Computed values

Compound  Symmetry  System  Functional  Remark  Result  experiment
rutile tin dioxide  -  -  HSE06  -  calculated band-gap energy 2.3 eV  band gap 3.6 eV (300 K, optical)
PbHgS2  R-3m  -  PBEsol+D3(BJ)  -  E_form -0.4 eV/atom  -
Cu2TaNbO6  R3  -  PBE+U  -  CBM effective mass 0.67 m_0  -
hafnium germanate (HfGeO4)  P-4m2  under an applied pressure of 3 GPa  LDA  -  CBM effective mass 0.27 m_0  -
Ba2SnTiO6  P4/mmm  started as Pmmm  PBEsol  doubtful: it includes the strain energy of another functional's geometry  E_form -2.8 eV/atom  -
ZrPtGe  F-43m  -  PBEsol  -  lowest optical-branch frequency at the BZ center (negative for an imaginary mode) 178.5 cm^-1  -
RuCo  P3m1  uniaxial strain ε = +1.6% along [0001]  PBEsol  -  net magnetization 0.6 μ_B/atom  -
YAl2GaN4  Cmmm  -  RPBE  -  harmonic average of the effective mass of holes over crystal directions 0.625 m_0  -
Pb2SnS2Te  Immm  -1.5% equibiaxial strain in (001)  PET-OMat-S (machine-learned potential)  -  volume per atom 28 Å³/atom  -
Pb3Zr2TiO9  Pm  -0.8% biaxial strain in the (010) plane  MACE-MPA-0 (machine-learned potential)  -  volume per atom 15 Å³/atom  -
SnMoS4  P-6m2  -  GW (G0W0 from LDA)  -  calculated band-gap energy 0.4 eV  -
Al2CTe  R3m  [1-100], [0001] shear strain component = +1.5%  PBEsol  -  average nearest-neighbor distance 2.142 Å; distance from aluminum to the closest atom in its first coordination shell 1.934 Å; longest Al bond length in the first coordination shell 2.111 Å  -
ordered Pb2Si0.5Ge2.5  Imm2  -  LAK  -  electronic DOS in a window of about ±0.2 eV centered on the Fermi energy 0.129 states/eV per atom  -
MnCrC2O6  R-3  -  PET-OMat-S (machine-learned potential)  without LO-TO splitting  ω_max(Γ) 1364 cm^-1  -
Y2InGaO6  P-6m2  +1.2% shear strain between [11-20] and [0001]  PBE  -  CBM effective mass 0.37 m_0  -
BaSrZr2O6  Fm-3m  -  rev-vdW-DF2  -  calculated lowest direct band-gap energy E_dir 3.382 eV  -